compound  space group  system  method  remark  result  expt.
monoclinic ordered SnSi1.5Ge1.5C  C2  -  M05-2X  -  theoretical max. energy gap near E_F 2.479 eV; theoretical ε(lowest unoccupied) − ε(highest occupied) 2.479 eV  -
tetragonal ordered Cd0.25Zn0.75S  P-4m2  As_S defect (next to 2 Cd and 2 Zn), 6.25% As  hybrid DFT (HSE06)  -  theoretical max. energy gap near E_F 1.884 eV; theoretical ε(lowest unoccupied) − ε(highest occupied) 0.000 eV  Cd0.25Zn0.75S (alloy, P63mc): band gap 3.2 eV (film, optical absorption)
orthorhombic ruthenium silver copper oxide (RuAgCuO4)  Imma  Ir_Ru defect, 1 in 4  DFT (r2SCAN)  -  electronic DOS in a window of about ±0.4 eV centered on the Fermi energy 0.285 states/eV per atom; spin polarization P close to the Fermi level -7.40 %; total magnetic moment per cell 6.923 μB; maximum local spin moment 1.579 μB  -
β-Ti3Au  Pm-3n  Ni substituting for Ti, 1 in 24  r²SCAN+rVV10  -  electronic DOS in a window of about ±0.4 eV centered on the Fermi energy 0.962 states/eV per atom  -
triclinic titanium molybdenum chromium nitride (TiMo6CrN8)  P-1  V_Mo× defect (site 1 of 3), 32-atom cell, from the pure elements  hybrid DFT (HSE06)  doubtful: it includes the strain energy of another functional's geometry  E_form 0.15 eV  -
rhombohedral Ti2PdCu2Zn2 intermetallic  R-3m  (10-11) face, 10.8 Å film  hybrid DFT (HSE06)  -  theoretical E_gap 0.00 eV  -
tetragonal Sc5In2Al intermetallic  I4/mmm  -  DFT-PBEsol  -  enthalpy of formation -0.36 eV per atom  -
trigonal ordered PtS0.2Se0.8Te  P3m1  P_Se defect (site 4 of 4), 1 in 12  HSE06+D3(BJ)  -  electronic DOS in a window of about ±0.4 eV centered on the Fermi energy 0.263 states/eV per atom  -
monoclinic Ti2TeSe6  C2/m  two-dimensional structure, 1 layer  HSE06+D3(BJ)  -  theoretical E_gap 0.79 eV  -
SrMgPtGa2  Imm2  (100) surface, 8.7 Å film  HSE03  -  electronic DOS in a window of about ±0.2 eV centered on the Fermi energy 0.570 states/eV per atom  -
trigonal scandium zirconium nitride (Sc2Zr3N4)  P-3m1  (10-10) face, 5.6 Å film  HISS  doubtful: it includes the strain energy of another functional's geometry  γ_surf 2.68 J/m2  -
Ga2PSb  P1  Al substituting for Ga (site 4 of 6), 1 in 12  hybrid DFT (HSE06)  -  theoretical max. energy gap near E_F 0.857 eV; theoretical ε(lowest unoccupied) − ε(highest occupied) 0.857 eV  -